Simulation summary

MACE-MPA-0 (machine-learned potential) gives C2LaNSc2 [P-3m1, trigonal] a volume of 14 Å³ per atom.

PET-OMat-S (machine-learned potential) gives wurtzite MgTe [P63mc] a volume of 35 Å³ per atom. In the lab, it shows a volume of 33.00 Å³/atom (diffraction).

PET-OMAD-S (machine-learned potential) gives ZrMoN2 [P-6m2] a volume of 11 Å³ per atom.

LDA predicts that AlGa3N4 [P3m1, trigonal] ((0001)-plane biaxial strain: +2.4%) has a volume of 11 Å³ per atom.

PBEsol gives Mn2PtGe [P4/mmm] a volume of 13 Å³ per atom.

r2SCAN+D3(BJ) predicts that Pt2Se3Te [P3m1] (at 2 GPa) has a volume of 21 Å³ per atom.

HSE06 gives NaMoTl2F6 [Fm-3m] a volume of 17 Å³ per atom. In the lab, it shows a volume of 16.17 Å³/atom (diffraction).

LDA predicts that vanadium digermanide [I4/mmm, tetragonal] has a volume of 14 Å³ per atom.

PBEsol predicts that Cd4Zn2Se5Te [P3m1] (at 1 GPa) has a volume of 27 Å³ per atom.

LDA predicts that LaPt4Zn2 [I4/mmm, tetragonal] has a volume of 17 Å³ per atom.

MACE-MPA-0 (machine-learned potential) predicts that AuCuGa2O4 [P-6m2, hexagonal] has a volume of 12 Å³ per atom.

r2SCAN gives Mg4S7SeZn4 [P3m1, trigonal] a volume of 22 Å³ per atom.

r2SCAN+SOC gives Al3Ir2Pd [P4/mmm, tetragonal] a volume of 14 Å³ per atom.

PET-OMAD-S (machine-learned potential) gives CdPb3S2Se2 [R3m, rhombohedral] (under uniaxial strain of -3% in the [11-20] direction) a volume of 25 Å³ per atom.

SevenNet-l3i5 (machine-learned potential) gives KHg2AlS4 [I222] (at 0.5 GPa) a volume of 27 Å³ per atom.

PET-OMat-S+D3(BJ) (machine-learned potential) gives HfSSe [P3m1, trigonal] a volume of 23 Å³ per atom.

PBEsol predicts that PdRuTi4 [P4/mmm, tetragonal] has a volume of 15 Å³ per atom.

LDA gives cubic sodium tetraselenophosphate a volume of 22 Å³ per atom.

SevenNet-l3i5 (machine-learned potential) predicts that GeSi9Sn2 [P3m1, trigonal] has a volume of 23 Å³ per atom.

HSE06 predicts that AgSi3Sr [I4mm, tetragonal] has a volume of 20 Å³ per atom.

optPBE-vdW predicts that antiperovskite Ca3SnO [Pm-3m] (+0.75% biaxial strain in the (110) plane) has a volume of 23 Å³ per atom. In the lab, unstrained Ca3SnO (Pm-3m) shows a volume of 22.59 Å³/atom (diffraction).

PET-OMat-S (machine-learned potential) gives N3Ta2Zr [P-62c, hexagonal] a volume of 12 Å³ per atom.

r2SCAN+rVV10 gives B2IrNiSr [I-4m2, tetragonal] a volume of 15 Å³ per atom.

optPBE-vdW predicts that SnSi7 [R3] has a volume of 20 Å³ per atom.